{"compound": "tetragonal Ga₂S₂Te", "space_group": "No. 109", "system": "[100] axis strained uniaxially by -3%", "method": "PBEsol", "atomic volume [Å^3/atom]": 24.8}
{"compound": "triclinic ordered CaAl₂Se₁.₅S₂.₅", "space_group": "No. 1", "method": "PBEsol", "highest Gamma-point phonon wavenumber of the calculated cell [cm^-1]": 491.5, "ΔE_mix vs. Cccm CaAl₂Se₄ and Cccm CaAl₂S₄ [meV/atom]": 8.839}
{"compound": "Nb10AgAu", "space_group": "C2/m", "method": "r2SCAN", "mean density of states in a window of roughly ±0.4 eV centred on EF [states/eV per atom]": 0.952, "isotropic shear modulus μ (Hill approximation) [GPa]": 52.09, "E_Hill [GPa]": 142.4, "Poisson's ratio from the Hill-averaged bulk and shear moduli": 0.367, "polycrystalline longitudinal sound velocity [km/s]": 5.100, "shear sound speed (polycrystalline) [km/s]": 2.334}
{"compound": "tetragonal Co₂VSi₂", "space_group": "No. 139", "method": "HSE12s", "theoretical energy gap [eV]": 0.00}
{"compound": "hexagonal MgCu₅", "space_group": "No. 191", "method": "HSE06", "C33 [GPa]": 194.1, "C44 [GPa]": 32.98, "Poisson's ratio from the Hill-averaged bulk and shear moduli": 0.326, "polycrystalline longitudinal sound velocity [km/s]": 4.697, "shear sound speed (polycrystalline) [km/s]": 2.387, "elastic Debye temperature θD [K]": 328.9}
{"compound": "monoclinic SeOF₂", "space_group": "No. 11", "system": "external pressure of 2 GPa", "method": "PBEsol+D3", "theoretical Eg (direct) [eV]": 4.037}
{"compound": "SrS2", "space_group": "Immm", "method": "HSE06", "theoretical energy gap [eV]": 1.74, "experiment": "SrS2 (C2/c): band gap 2.47 eV (nanostructure, diffuse reflectance)"}
{"compound": "tetragonal NbAsP", "space_group": "No. 129", "method": "PBEsol", "electron-phonon resistivity at 300 K [uOhm cm]": 36.8}
{"compound": "rhombohedral In₃Ga₄P₇", "space_group": "No. 160", "method": "PET-OMat-S+D3(BJ) (machine-learned potential)", "C44 [GPa]": 33.17, "Poisson's ratio from the Hill-averaged bulk and shear moduli": 0.278, "Vickers hardness (empirical model) [GPa]": 5.698, "polycrystalline longitudinal sound velocity [km/s]": 5.258, "shear sound speed (polycrystalline) [km/s]": 2.916, "elastic Debye temperature θD [K]": 342.8}
{"compound": "tetragonal CrPb₂", "space_group": "No. 139", "method": "PBEsol+DMFT", "remark": "not the ground state", "largest paramagnetic-state d-shell local moment at long times [μ_B]": 4.415, "highest instantaneous on-site magnetic moment of the d electrons [μ_B]": 4.491}
{"compound": "Sc2WN4", "space_group": "Fddd", "method": "r2SCAN+D3(BJ)", "remark": "doubtful", "low-frequency dielectric constant": 33.0}
{"compound": "monoclinic Ba₂Bi₂O₂Se₃", "space_group": "No. 12", "method": "r2SCAN+D3(BJ)", "remark": "doubtful", "electron effective mass [m₀]": 0.38}
{"compound": "rhombohedral SrIrZnGa", "space_group": "No. 160", "method": "HSE06", "remark": "doubtful: it includes the strain energy of another functional's geometry", "formation enthalpy [eV per atom]": -0.41}
{"compound": "RbAg2RhF6", "space_group": "R-3", "method": "r2SCAN", "formation enthalpy [eV per atom]": -1.81}
{"compound": "tetragonal V₈Rh", "space_group": "No. 139", "system": "[001] axis strained uniaxially by +2.4%", "method": "r2SCAN+SOC", "mean density of states in a window of roughly ±0.2 eV centred on EF [states/eV per atom]": 1.073}
{"compound": "SrZrO3", "space_group": "P63/mmc", "method": "HSE06", "crystallographic density Dx [g/cm³]": 5.113, "mean nearest-neighbour (NN) spacing [Å]": 2.175, "length of lattice vector a [Å]": 5.893, "lattice constant c [Å]": 14.70, "mean nearest-neighbour (NN) distance of strontium for a coordination number of 9 [Å]": 2.877, "experiment": "SrZrO3 (Pnma): density 5.48 g/cm³"}
{"compound": "orthorhombic Ir₂Pt", "space_group": "No. 71", "system": "cell parameters taken from Ir₂Ni", "method": "HSE06", "mean density of states in a window of roughly ±0.2 eV centred on EF [states/eV per atom]": 0.728, "Fermi-surface average of vF [10⁵ m/s]": 6.562}
{"compound": "tetragonal SrZn₂AgGa", "space_group": "No. 107", "method": "PBEsol", "mean density of states in a window of roughly ±0.2 eV centred on EF [states/eV per atom]": 0.486, "direction-averaged Drude plasma frequency [eV]": 5.468, "ab-plane unscreened plasma frequency [eV]": 5.448, "bare c-axis plasma frequency ωp,c [eV]": 5.508, "ρ0λ averaged over transport directions [10⁻¹⁶ Ω m²]": 12.33, "ρλ perpendicular to the c-axis [10⁻¹⁶ Ω m²]": 11.44}
{"compound": "CaCu2SiTe4", "space_group": "I-42m", "method": "GW (G0W0 from HSE06)", "remark": "doubtful: the k-mesh, or the interpolation on it, may be too coarse", "theoretical Eg (direct) [eV]": 2.256}
{"compound": "AgCuHgGeSe4", "space_group": "I-4", "system": "-1% biaxial strain in the (100) plane", "method": "LDA", "atomic volume [Å^3/atom]": 24.1}
{"compound": "monoclinic GaNbO₄", "space_group": "No. 13", "method": "r2SCAN", "elastic Debye temperature θD [K]": 571.4}
{"compound": "tetragonal AgCuIn₂", "space_group": "No. 139", "method": "r2SCAN", "formation enthalpy [eV per atom]": 0.11}
{"compound": "cubic BaO", "space_group": "No. 216", "method": "r2SCAN-L", "relative energy vs. the P63/mmc polymorph [meV/atom]": 76.99}
{"compound": "tetragonal AgCd₂InS₄", "space_group": "No. 121", "system": "external pressure of 6 GPa", "method": "PBE0", "min. optical phonon freq. at Γ (imag. as negative) [cm^-1]": 30.98}
{"compound": "monoclinic In₂Ti₂O₇", "space_group": "No. 12", "system": "under biaxial strain of -1% in the (001) plane", "method": "PBEsol", "total energy per atom referenced to zero strain [meV/atom]": 1.777, "direction-averaged in-plane stress σip (positive for tension) [GPa]": -2.097}
{"compound": "tetragonal ScAuAg₂", "space_group": "No. 139", "method": "AM05+SOC", "theoretical energy gap [eV]": 0.00}
{"compound": "Sr3InO", "space_group": "Pm-3m", "method": "SevenNet-l3i5 (machine-learned potential)", "formation enthalpy [eV per atom]": -1.33}
{"compound": "tetragonal Ti₂NbBi", "space_group": "No. 123", "method": "r2SCAN", "mean density of states in a window of roughly ±0.2 eV centred on EF [states/eV per atom]": 0.755, "Fermi-surface average of vF [10⁵ m/s]": 3.350}
{"compound": "monoclinic ordered Hf₀.₂₅Zr₀.₅Ti₀.₂₅O₂", "space_group": "No. 6", "system": "under biaxial strain of +1% in the (001) plane", "method": "SCAN", "theoretical Eg (direct) [eV]": 4.039}
{"compound": "tetragonal ordered TaGe₀.₂₅Si₁.₇₅", "space_group": "No. 99", "method": "r2SCAN", "theoretical energy gap [eV]": 0.00}
{"compound": "hexagonal LuZr₃", "space_group": "No. 187", "method": "PET-OMat-S (machine-learned potential)", "incompressibility [GPa]": 75}
{"compound": "rhombohedral KAuF₆", "space_group": "No. 148", "method": "LDA", "hole effective mass (harmonic mean over directions) [m₀]": 3.818}